Calculated properties

## CoOSZn (P3m1, #156), under biaxial strain of -1.2% in the (0001) plane
GGA-PBEsol results
volume: 14.4 Å³ per atom

## Ge2SbGaTe5 (P3m1), +0.5% biaxial strain in the (0001) plane
rev-vdW-DF2 results
volume: 28.5 Å³ per atom

## cotunnite-type H$_2$Mg
PET-OMAD-S (machine-learned potential) results
volume: 8.1 Å³ per atom
observed: H2Mg (P42/mnm): volume 10.27 Å³/atom (diffraction)

## Al$_4$Ni$_3$ (Cm, #8)
MEAM (force field) results
remark: doubtful: it relaxed to a cell whose proportions differ from the given one's by over 8%
volume: 13.1 Å³ per atom

## Al$_2$CoIr (P4/mmm, #123)
MACE-MPA-0 (machine-learned potential) results
volume: 12.7 Å³ per atom

## β-MoSi$_2$
GGA-PBE results
volume: 13.5 Å³ per atom
observed: MoSi2 (I4/mmm): volume 13.42 Å³/atom (diffraction)

## Al2GaP2As (P3m1)
GFN1-xTB (tight binding) results
volume: 21.9 Å³ per atom

## Au2Na (Fd-3m)
GGA-PBE results
volume: 20.8 Å³ per atom
observed: volume 20.16 Å³/atom (diffraction)

## MoNbW$_2$ (Pm, #6), 4 GPa
GGA-PBE results
volume: 16.2 Å³ per atom

## ZrTa2C3 (C2/m), C2/m order with 44% unlike pairs
GGA-PBEsol results
volume: 11.5 Å³ per atom

## rutile O$_2$Sn, under uniaxial strain of +1.6% in the [001] direction
MACE-MPA-0 (machine-learned potential) results
volume: 12.6 Å³ per atom
observed: unstrained O2Sn (P42/mnm): volume 11.97 Å³/atom (diffraction)

## MgO$_3$Zn$_2$ (Cmc2$_1$, #36), Cmc21 site ordering, fraction of unlike pairs = 33%
SevenNet-l3i5+D3(BJ) (machine-learned potential) results
volume: 12.1 Å³ per atom

## Hg$_4$SeSnTe$_4$ (R3m, #160)
GGA-PBEsol results
volume: 26.9 Å³ per atom

## CsCl-type InRh
GGA-PBE results
volume: 17.2 Å³ per atom
observed: volume 16.32 Å³/atom (diffraction)

## Al4AsSb3 (P3m1)
GGA-PBE results
volume: 28.5 Å³ per atom

## Al3BN4 (Pm)
GGA-PBEsol results
volume: 9.3 Å³ per atom